DFT results

1. zincblende CdS, uniaxial [110] strain of +3%, laterally clamped: mBJ theoretical energy gap 2.49 eV; vs lab value: unstrained CdS (F-43m): band gap = 2.5 eV
2. MgZn3Se3Te (space group P3m1): PET-OMAD-S+D3(BJ) (machine-learned potential) mean atomic volume 23.9 Å3/atom
3. AgCd2AlSe4 (space group P1), P1 order with 58% unlike pairs: r2SCAN meta-GGA (remark: doubtful) direction-averaged hole mass m_h (harmonic mean) 0.473 m0
4. MgAu2SiS2Se2 (space group C2): DFT (PBEsol) direction-averaged hole mass m_h (harmonic mean) 0.982 m0, isotropic shear modulus μ (Hill approximation) 13.78 GPa, modulus of elasticity (Hill average) 35.91 GPa, ν_H 0.303, longitudinal sound velocity v_l (polycrystalline) 2.799 km s⁻¹
5. TiW2Al2 (space group P4/mbm): HSE06 hybrid DFT theoretical energy gap 0.00 eV
6. Zr27O49 (space group P3m1), under biaxial strain of +0.8% in the (11-20) plane: HSE12 theoretical minimum direct energy gap 1.030 eV
7. Zr2Ti4FeAs2 (space group Amm2): HSE06 hybrid DFT theoretical energy gap 0.00 eV
8. CaPdSi3 (space group Cmmm), lattice fixed to that of CaNiSi3: HSE06 hybrid DFT density of states within about 0.2 eV of the Fermi energy 0.245 states/eV per atom
9. GaSeCl (space group Pmmn): r2SCAN+D3(BJ) onset of the high-absorption region (α ≥ 10/μm) 2.646 eV, reflectance at 589 nm 24.59 %, real refractive index (589 nm) 2.964, Im(ñ) at 589 nm 0.093, real refractive index (193 nm) 2.293, Im(ñ) at 193 nm 1.467
10. BaSb2O6 (space group P-31m): DFT (PBEsol) (remark: without LO-TO splitting) top zone-centre optical mode 643 cm⁻¹
11. K4Cu2AsSb (space group Amm2), -2% uniaxial strain along [100]: PET-OMAD-S (machine-learned potential) mean atomic volume 29.1 Å3/atom
12. In3GaAs4 (space group Amm2), +3% biaxial strain in the (001) plane: DFT (PBEsol) theoretical energy gap 0.00 eV; vs lab value: unstrained In0.75Ga0.25As (alloy, F-43m): band gap = 0.57 eV (12 K, band-to-band photoluminescence peak)